Computed values

Crystal	Space group	Case	Functional	Remark	Transverse speed of sound in a polycrystal [km/s]	Elastic Debye temperature [K]	experiment
2H-SiC	P6_3mc	-	PET-OMat-S (machine-learned potential)	-	7.686	1148	SiC (3C, F-43m): Debye temperature 1200 K; SiC (phase not stated): transverse speed of sound 7.54 km/s (ceramic, armour-grade tile, density 3.152 g/cm3, ultrasonic)
cubic InN	-	-	PBEsol	-	2.751	368.1	InN (wurtzite, P63mc): Debye temperature 660 K (calorimetric, calorimetry)
SnGe4Si7	Cm	-	r²SCAN	-	3.920	460.2	-
ordered CuCl0.25I0.75	Cm	-	GFN1-xTB (tight binding)	-	1.788	198.7	-
ordered Ta0.75Nb0.25N	C2/c	-	PET-OMat-S (machine-learned potential)	-	3.660	549.2	-
SiSn	R-3m	-	PBEsol	-	2.110	235.7	-
WO3	P4/nmm	-	r²SCAN	-	3.760	516.5	WO3 (phase not stated): Debye temperature 380 K (1 to 55 K, calorimetric, heat capacity)
rocksalt CdS	-	-	PBE	-	2.419	293.1	CdS (hexagonal, point group 6mm, P63mc): transverse speed of sound 1800 m/s (single crystal, shear mode); CdS (wurtzite, P63mc): Debye temperature 220 K
MgZn5Te6	Pmm2	-	PBEsol	-	1.974	214.3	-
KSrHfBiO6	P42/mmc	-	SevenNet-0 (machine-learned potential)	-	3.397	457.0	-
Al3P2As	P3m1	-	PBEsol+D3(BJ)	-	3.867	466.8	-
SrMn2O4	C2/c	-	PBE	-	2.892	413.7	-
hcp Li	P6_3/mmc	-	PBEsol	doubtful	2.872	353.4	Debye temperature 355 K (hcp, calorimetric); Li (phase not stated): transverse speed of sound 2820 m/s (83 K)
ZnSe	-	-	PBE+D3(BJ)	-	2.274	267.7	transverse speed of sound 2.46 km/s, Debye temperature 276 K (calorimetric, T→0 limit from published cryogenic heat capacities)
FeF2	P4_2/mnm	-	PBEsol	-	2.757	405.4	Debye temperature 298 K (powder, bulk sample, from Mössbauer data, Mössbauer spectroscopy)
CsSnClI2	Pmmm	-	PBE+D3(BJ)	-	1.349	129.9	-
ordered In0.5Ga0.5S	Pmn2_1	-	PBEsol	-	2.295	272.5	-
ordered Hg0.25Zn0.75S0.5Se0.5	Pmm2	-	PBEsol	-	2.100	249.3	-
ordered BeCd2Se0.5Te2.5	Pmm2	-	PBEsol	-	1.825	198.5	-
GaAlPSb	Pmm2	-	optB88-vdW	-	3.018	339.4	-
CrMoN2	P-3m1	ordered, space group P-3m1, 62% unlike pairs	SevenNet-l3i5 (machine-learned potential)	doubtful: the cells may differ in a second way, such as a distortion that only some of them made, so their differences needn't come from the stated change	4.421	698.6	-
ScAl3O6	R32	ordered, space group R32, 50% unlike pairs	rigid-ion Morse (force field)	-	5.087	807.2	-
ordered Ge0.1Si0.9	R3m	-	GFN1-xTB (tight binding)	-	4.307	507.9	-
ordered Ge0.875Si0.125	Pmn2_1	-	r²SCAN	-	3.404	396.6	-
Ti2ZnSn	Pmmm	-	PBEsol	-	2.985	387.2	-
ordered Sn0.5Ge0.5S	Pm	-	PBEsol	-	2.292	273.8	-
Na2ZnSnO4	P-1	-	MACE-MPA-0+D3(BJ) (machine-learned potential)	-	3.371	492.8	-
Sn3PbSeS3	Immm	-	SevenNet-l3i5 (machine-learned potential)	-	1.962	220.2	-
Si-III	-	-	Tersoff (force field)	-	4.051	511.5	Debye temperature 517 K (polycrystal, calorimetric, low-temperature heat capacity); Si (Fd-3m): transverse speed of sound 5.39 km/s (single crystal)
ordered InP0.75As0.25	Amm2	-	PBEsol	-	2.483	278.2	-
R8 Ge	R-3	-	PET-OMAD-S (machine-learned potential)	-	2.494	301.3	Ge (Fd-3m): transverse speed of sound 3.1 km/s (293 K); Ge (diamond structure, Fd-3m): Debye temperature 370 K (approximate value)
ordered HgS0.5Se0.25Te0.25	P1	ordered, space group P1, 58% unlike pairs	PET-OMat-S (machine-learned potential)	-	1.360	146.2	-